Computed values

silica (space group I4/mcm, #140) by GGA-PBE -> volume 14.9 Å³ per atom [experimental value: SiO2 (P3121): volume 12.58 Å³/atom (diffraction)]
TiPt2 (space group Cmmm, #65) by GGA-PBE -> volume 15.5 Å³ per atom
CuAuBr4 (space group P31m, #157) by r2SCAN+D4 -> volume 31.4 Å³ per atom
BaAu2Ge2 (space group P4/nmm) by r²SCAN -> volume 22.8 Å³ per atom
Sc2CoNiGa2 (space group P21/m, #11), no spin by GGA-PBE -> volume 15.7 Å³ per atom
Ba6Pa2O11 (space group P1, #1), no spin by r²SCAN -> volume 20.2 Å³ per atom
ThI3F (space group C2/m, #12) by rev-vdW-DF2 -> volume 35.6 Å³ per atom
thorium oxyfluoride (space group Pm, #6) by r²SCAN -> volume 15.5 Å³ per atom